First-principles data

crystal & space group & system & experiment & theory & remark & result \\
\hline
orthorhombic MgZn5SiO8 & Immm & - & - & HSE06+BSE & - & R(589 nm) 10.93 %; n at 589 nm 1.988 \\
rhombohedral CdTe (cadmium telluride) & R-3m & - & CdTe (F-43m): volume = 34.01 Å³/atom (diffraction) & HSE06+D3(BJ) & - & average volume per atom 30.6 Å^3/atom \\
monoclinic Y2CBrCl & Cm & R3m order & - & PET-OMAD-S+D3(BJ) (machine-learned potential) & - & relative energy vs. P1 ordering 0.299 meV atom⁻¹ \\
rhombohedral In3Se2 & R-3m & - & - & DFT-HSE06 & - & calculated VBM–CBM gap 0.00 eV \\
tetragonal LaY2Co2B2O3 & I4/mmm & +1% biaxial strain in the (001) plane & - & DFT-r2SCAN & - & near-Fermi-level density of states (DOS, window half-width ≈ 0.2 eV) 0.290 states/eV per atom; strain energy 2.506 meV atom⁻¹; mean biaxial stress (tension positive) 3.273 GPa \\
trigonal Y2CAt2 & P-3m1 & - & - & rev-vdW-DF2 & - & enthalpy of formation -1.02 eV/atom \\
BaTiSe3 & P3m1 & - & - & LAK & - & enthalpy of formation -1.29 eV/atom \\
brannerite-type zinc metavanadate & C2/m & -3% biaxial strain in the (010) plane & - & DFT-r2SCAN & doubtful & electron effective mass 1.68 m_e \\
trigonal SnReS4 & P3m1 & - & - & rVV10 & - & average volume per atom 21.0 Å^3/atom \\
cubic LiNbRhTl & F-43m & - & - & MS0 & - & enthalpy of formation -0.29 eV/atom \\
tetragonal TlAlPo2 & I4/mcm & +1.5% biaxial strain in the (001) plane & - & DFT-HSE06 & - & cell length a 8.922 Å; length of lattice vector c 6.942 Å; D_calc 7.805 g/cc; ⟨dNN⟩ 2.926 Å; min. Tl–1NN distance 3.471 Å; longest Tl–neighbour distance in the first coordination sphere 3.745 Å \\
Mg2Si & Fm-3m & - & band gap = 0.78 eV (0 K) & GW (G₀W₀@PBE) & - & calculated VBM–CBM gap 0.59 eV \\